Calculated properties

## La5As3 [P63/mcm], on the lattice of La5Sb3
LDA results
computed Eg: 0.00 eV

## Ga2Se2Te [#160]
HSE06 results
computed Eg: 0.00 eV

## PuGe [Pnma], +1% biaxial strain in the (100) plane
HSE06 results
computed Eg: 0.00 eV

## FePS4 [#12]
HSE06 results
remark: doubtful: the run may have ended in a false, metastable or unconverged electronic or spin state
computed Eg: 1.33 eV

## Pd3CoPtNi5 [#6]
BEEF-vdW results
computed Eg: 0.00 eV

## chalcopyrite MgGeP2, at 4.5 gigapascals
r²SCAN results
computed Eg: 1.55 eV
experiment: MgGeP2 (sphalerite, F-43m) at ambient pressure: band gap 2.0 eV

## SrAg5 [#216]
HISS results
computed Eg: 0.00 eV

## ZnTe [#181], -1.2% (11-20) biaxial strain
GW (G0W0 from r2SCAN) results
computed Eg: 1.40 eV
experiment: unstrained ZnTe (F-43m): band gap 2.26 eV (bulk)

## InAlPAs [#25], at 3 gigapascals
AM05 results
computed Eg: 1.08 eV

## Sr6TaO8 [#225], -2% (001) biaxial strain
MS-PBEl results
computed Eg: 0.00 eV

## Ti4Ge3O [#65]
BLYP results
computed Eg: 0.00 eV

## Rb2Al2BiAsH2 [#6], under uniaxial strain of -0.8% in the [010] direction
HSE06 results
computed Eg: 1.93 eV

## C6H3F3 [C2/c], at 3 GPa
r2SCAN+D4 results
computed Eg: 4.56 eV

## moganite (SiO2) [C2/c], +4.5% shear strain between [010] and [001]
rSCAN results
computed Eg: 6.53 eV
experiment: unstrained SiO2 (phase not stated): band gap 9.0 eV (300 K)

## ZnAs2 [I4122]
HSEsol results
computed Eg: 1.00 eV
experiment: ZnAs2 (monoclinic, P21/c): band gap 1.05 eV (exciton optical spectroscopy)

## MgO
SCAN results
computed Eg: 5.68 eV
experiment: band gap 7.7 eV (direct, optical)

## RhCo3P [#221]
LDA results
computed Eg: 0.00 eV

## Rb2HgSe2 [#12]
r²SCAN results
computed Eg: 1.86 eV

## Mo3Pt12Al [#123], fixed Cr3Pt12Al cell
HSE06 results
computed Eg: 0.00 eV

## MgP4O8 [#2]
HSE06 results
computed Eg: 1.98 eV

## Sb2Ir2O7 [Fd-3m]
WC results
computed Eg: 0.00 eV

## TlHBr2 [I4/mcm], +4.5% shear strain between [110] and [001]
HSEsol results
computed Eg: 3.31 eV

## SrIn [#166], atoms initially in the CuPt-type arrangement
HSE12s results
computed Eg: 0.00 eV

## 4H-SiC [P63mc], +1.2% shear strain between [1-100] and [0001]
LDA results
computed Eg: 2.14 eV
experiment: unstrained SiC (4H, P63mc): band gap 3.23 eV (300 K)

## Ni2CuSn [Ama2], at 4 GPa
HSE06 results
computed Eg: 0.00 eV

## Pb3Si3N8 [#174], -1.6% (0001) biaxial strain
WC results
computed Eg: 0.38 eV

## CsGeO6Cl [#149], +1.6% [11-20] uniaxial strain, lateral dimensions fixed
r2SCAN+D3(BJ) results
computed Eg: 2.65 eV

## AuZnInSe3 [Cc], P1 order with 71% unlike pairs
r²SCAN results
computed Eg: 0.18 eV

## Sn2Te3 [#1], (001) plane strained biaxially by +1%, remaining dimensions unchanged
LAK results
computed Eg: 0.50 eV

## C8H24Al2N2 [#14]
DD-RSH-CAM results
computed Eg: 8.91 eV

## tetragonal CsSnBr3, (001) plane strained biaxially by +3%, remaining dimensions unchanged
M06-2X results
computed Eg: 3.49 eV

## SrCdYTaO6 [#216]
B3LYP results
computed Eg: 3.84 eV